Within hybrid DFT (HSE06), MoNi2Zn (P4/mmm) is found to have a ΔHf of -0.05 eV per atom. Os3As2 (P-3m1) (+1.5% shear strain between [0001] and [11-20]) was studied in r²SCAN+SOC, where its DOS near EF (about ±0.2 eV) equals 0.707 states/eV per atom, its strain energy per atom equals 1.012 meV atom⁻¹ and its shearing stress equals 1.338 GPa. Within TASK, Hf2Zr2S3Se5 (P3m1) is found to have an average electron effective mass of 0.57 m₀. epsilon-Cu3Sn (Pmmn, #59) (-3.6% isotropic strain within the (010) plane) was studied in DFT (r2SCAN), where its DOS near EF (about ±0.2 eV) equals 0.228 states/eV per atom and its direction-averaged in-plane stress σip (positive for tension) equals -6.249 GPa. Within r²SCAN+D3(BJ), Br6Mo (P-31m, #162) (at p = 4.5 GPa) is found to have a lowest optical phonon frequency at Γ (imaginary shown as negative) of 69.25 1/cm. Hf2Pb (I4/mmm) was studied in DFT (PBEsol) (remark: without LO-TO splitting), where its highest-frequency Γ mode without LO–TO splitting equals 144 1/cm. Within hybrid DFT (HSE06), CGaNSi (P3m1, #156) (with the lattice vectors of AlSiCN) is found to have a calculated lowest direct bandgap of 4.516 eV. Within OFR2, CaLaPdZn (Amm2, #38) (remark: doubtful: it includes the strain energy of another functional's geometry) is found to have a ΔHf of -0.52 eV per atom. Within DFT (r2SCAN), TiBr3 (R-3) is found to have a largest atomic spin magnetic moment of 0.912 μB. Within MACE-MPA-0+D3(BJ) (machine-learned potential), hexagonal CdSe (+2% strain along [1-100], no Poisson relaxation) is found to have a strain energy per atom of 2.138 meV atom⁻¹ and a uniaxial tensile stress (negative in compression) of 1.173 GPa. rutile GeO2 (P4_2/mnm, #136) was studied in rigid-ion Morse (force field), where its volume per atom equals 9.4 Å3/atom. Experimentally, it has a volume of 9.26 Å³/atom (diffraction). LuRuSn (P4/nmm, #129) was studied in DFT (r2SCAN), where its DOS near EF (about ±0.2 eV) equals 0.585 states/eV per atom, its direction-averaged Drude plasma frequency equals 3.516 eV, its ab-plane unscreened plasma frequency equals 3.804 eV, its unscreened plasma frequency along c equals 2.854 eV, its bulk resistivity × MFP, directional mean equals 17.55 10⁻¹⁶ Ω m² and its bulk resistivity × MFP, basal plane equals 15.11 10⁻¹⁶ Ω m². AuCl6Cs (R-3, #148) was studied in DFT (LDA), where its calculated Eg equals 1.11 eV. Within rev-vdW-DF2, Pt2RhSn (P4/mmm, #123) (uniaxial [110] strain of -2.4%) is found to have a DOS near EF (about ±0.2 eV) of 0.636 states/eV per atom and a ⟨vF⟩ of 3.004 10⁵ m/s. HgPb3S2Se2 (Pmm2, #25) was studied in DFT (LDA), where its ΔHf equals -0.41 eV per atom. Within r²SCAN-L, SrLa (P-3m1) (on the lattice of CaLa) (remark: doubtful) is found to have a ⟨vF⟩ of 2.000 10⁵ m/s.